Calculations on Au on the Ir site (Au_Ir) in tetragonal IrRu (I4₁/amd) (1 of 16 replaced) with LAK (remark: doubtful: it includes the strain energy of another functional's geometry) yield a substitutional energy of 1.51 eV. Calculations on Si substituting for Pt in fluorite-type PtAl2 (Fm-3m) (1 in 8) with LAK (remark: doubtful: it includes the strain energy of another functional's geometry) yield a substitutional energy of 2.23 eV. With HSE06, we obtain for the (100) surface of tetragonal HgCd₂S₂Te (I4̄m2) (10.8 Å thin film) an average nearest-neighbour interatomic distance of 2.565 angstrom, a separation of the film's two opposite outermost atomic planes of 9.462 angstrom and a shortest interatomic distance of 2.478 angstrom. With PET-OMat-S (machine-learned potential), we obtain for orthorhombic FeYO₃ (Pnma) a cell volume per atom of 11.6 Å³/atom. In experiments on it, the volume is 11.19 Å³/atom (diffraction). With vdW-DF2, we obtain for the (101̄0) surface of hexagonal Fe₃V₂Si (P6₃/mmc) (12.0 Å thin film) (remark: doubtful) a workfunction of 4.87 eV. With r2SCAN, we obtain for monoclinic V₃S₄ (C2/m) a ρ of 4.274 g cm⁻³, an average nearest-neighbour interatomic distance of 2.357 angstrom, a lattice constant a of 12.68 angstrom, a lattice parameter b of 3.264 angstrom, a c-axis lattice parameter of 5.838 angstrom and a β (conventional cell) of 115.3 °. Measurements on it find a = 12.638, b = 3.294, c = 5.878 Å (single crystal, single-crystal X-ray diffraction, on the paper's own axes). Calculations on a neutral missing Hg atom (V_Hg) (site 3 of 3) in orthorhombic Hg₃Cd₂S₃Se₂ (Imm2) (pure-element reservoirs, 30-atom supercell) with PBEsol yield a ΔEf of 2.51 eV. Calculations on tetragonal Sn (P4₃2₁2) with r²SCAN+rVV10 yield a calculated Eg of 0.36 eV. In the lab, Sn (α) shows a band gap of 0.0 eV (300 K, direct).